DFT results

| compound | space group | theory | average volume per atom [A^3/atom] | measured |
|---|---|---|---|---|
| B3 Mo2 | P6₃/mmc, hexagonal | r²SCAN | 10.2 | - |
| F6 In1 Rh1 | R-3, rhombohedral | r2SCAN+U | 13.1 | - |
| Ca1 O4 Y2 | Fd-3m, cubic | r²SCAN | 15.8 | - |
| chalcopyrite silver aluminum sulfide | - | r²SCAN | 21.2 | volume = 20.80 Å³/atom (diffraction) |
| palladium(II) selenide | P4₂/m, tetragonal | r²SCAN | 20.1 | PdSe (P42/mbc): volume = 19.50 Å³/atom (153 K, diffraction) |
| Ge1 Nb2 O6 | C2/c, monoclinic | HSE | 12.6 | - |
| ordered Sr₀.₇₅Ca₀.₂₅HfO₃ | Pm, monoclinic | PBE0 | 13.4 | - |
| Cd1 Cu2 Y2 | Cmmm, orthorhombic | r²SCAN | 21.2 | - |
| C5 Ti6 | P-3m1, trigonal | r²SCAN | 11.0 | - |
| H1 Sc1 Sn1 | Pnma, orthorhombic | r²SCAN | 17.1 | - |
| Ba2 Nb1 O4 | I4/mmm, tetragonal | r²SCAN | 16.1 | - |
| C2 Hf2 In1 Ta1 | P6₃/mmc, hexagonal | r²SCAN | 15.2 | - |